optB88-vdW predicts that V5S8 in C2/m has a DOS near E$_{F}$ (about ±0.4 eV) of 0.663 states/eV per atom, a near-E$_{F}$ spin polarization of 17.53 % and a maximum local spin moment of 1.477 Bohr magnetons. As measured, V5S8 (C2/m) has an ordered moment of 1.5 μB (for V, neutron diffraction).
DSH gives a neutral V-on-Sr antisite in SrAgVO4 in P21/m (28-atom cell) (remark: doubtful: the moment doesn't fit the electron count, so bands are partly filled on this k-mesh) a computed max. energy gap near E$_{F}$ of 2.473 eV, a computed gap between the highest occupied and lowest unoccupied levels of 0.000 eV, a total spin moment per cell of 2 Bohr magnetons and a maximum local spin moment of 1.525 Bohr magnetons.
MS1 gives the (100) surface of SrScSn in P4/nmm (7.2 Å film) a DOS near E$_{F}$ (about ±0.2 eV) of 1.395 states/eV per atom.
MACE-MPA-0 (machine-learned potential) gives trigonal BaRu$_{2}$O$_{6}$ in P$\bar{3}$1m an arithmetic mean of the Voigt and Reuss shear moduli of 27.38 GPa, a VRH Young's modulus of 73.99 GPa, an elastic stiffness c11 of 171.8 GPa, an elastic stiffness c12 of 104.8 GPa, an elastic stiffness c13 of 42.94 GPa and an elastic stiffness c33 of 91.64 GPa.
r2SCAN gives Mg$_{Ti}$ in ilmenite-type ZnTiO$_{3}$ (site fraction 1/8) a total spin moment per cell of 2 Bohr magnetons and a maximum local spin moment of 0.217 Bohr magnetons.
PET-OMat-S (machine-learned potential) predicts that trigonal MgScIr$_{2}$Ga$_{2}$ in P$\bar{3}$m1 has an atomic volume of 16 Å³ per atom.
PET-OMat-S (machine-learned potential) predicts that a monoclinic Y$_{6}$BiSe$_{5}$(010) slab in C2/m (18.4 Å thick film) has an E$_{surf}$ of 0.7 J/m2.
HSE06 gives a trigonal RhCo$_{3}$Ni$_{2}$(11$\bar{2}$0) slab in P3m1 (6.3 Å thick film) a magnetic moment of 1.5 Bohr magnetons per atom.
vdW-DF predicts that A15 Ti$_{3}$Au has a DOS near E$_{F}$ (about ±0.4 eV) of 1.145 states/eV per atom.
r²SCAN+SOC gives a tetragonal YHf$_{4}$Ru$_{5}$(110) slab in P4/mmm (9.1 Å thick film) a vacuum work function of 4.2 eV.
HSE06 predicts that tetragonal Hf$_{2}$Ge in I4/mcm has a DOS near E$_{F}$ (about ±0.4 eV) of 0.263 states/eV per atom.
OFR2 gives monoclinic Sc$_{6}$ON$_{4}$ in C2/m a computed electronic band gap of 0.0 eV.